DFT results

According to LDA, LuFe2SiC (Cmcm) (compare: elements) has a V_LDA of 11.96 Å³ per atom, a formation energy in the local density approximation of -0.623 eV per atom and a maximum atomic moment m_max within the LDA of 0.00 μB. According to r2SCAN, Ni2Pt3 (I4/mmm) has a magnetization M of 0.60 μB per atom. At the r2SCAN level, K2BeSiS4 (P2/c) shows a formation energy of -1.26 eV per atom. At the r2SCAN level, Ba2Pd3Ag14(10-10) (R-3m) shows a vacuum work function of 3.64 eV. According to r2SCAN+rVV10, Cs2Sr4Te5(0001) (P-3m1) has a VBM depth below vacuum of 1.26 eV. At the r2SCAN+rVV10 level, Ac2O3 (P-3m1) shows a mean atomic volume of 18.1 Å³ per atom. In experiments on Ac2O3 (P-3m1), the volume is 18.16 Å³/atom (diffraction). According to r2SCAN, TaPt (Pmma) has a mean atomic volume of 16.2 Å³ per atom. At the r2SCAN level, the (114) surface of MoB (I41/amd) shows a vacuum work function of 4.47 eV. At the HSE06 level, AgNbO4 (P-1) shows a theoretical minimum direct band gap of 1.91 eV. At the the study of a defect in DD-RSH-CAM (with r2SCAN+rVV10's lattice and size correction) level, Cl vacancy in SrMgCl4 (I41/a) shows a DD-RSH-CAM depth of the anion-vacancy donor level below the CBM of 2.06 eV, a DD-RSH-CAM acceptor ionisation energy of the defect, measured from the valence band edge of 6.68 eV and a distance of the deepest charge transition level from the closer band edge, calculated with DD-RSH-CAM of 2.06 eV. At the r2SCAN level, Hf2Zr2TiC3N2 (P-6m2) shows a ρ of 9.00 g/cm^3, an E_hull (compound itself excluded from the hull) of 111 meV/atom, a cohesive energy of the solid of 7.46 eV per atom and a density of states at the Fermi level of 0.24 per eV per atom. According to r2SCAN+rVV10, RbAg2VS4 (Ama2) has a mean atomic volume of 25.4 Å³ per atom. According to r2SCAN, Ba32Y15IrO48F16 (Cm) has a mean atomic volume of 18.5 Å³ per atom. At the G₀W₀@r2SCAN, with the vacuum from r2SCAN level, Ga6SbIO14F2(010) (C2/m) shows an IP (G0W0) of 9.70 eV and an electron affinity χ at the G_0W_0 level of 6.46 eV. At the r2SCAN level, Hf3SnN2 (P63/mmc) shows a formation energy of -1.36 eV per atom. At the r2SCAN+U ΔSCF, scaled to measurement level, YOI (P4/nmm) shows a position of the lowest-energy 4f-5d absorption band of trivalent cerium of 3.20 eV and a Ce³⁺ 5d–4f emission energy of 3.04 eV.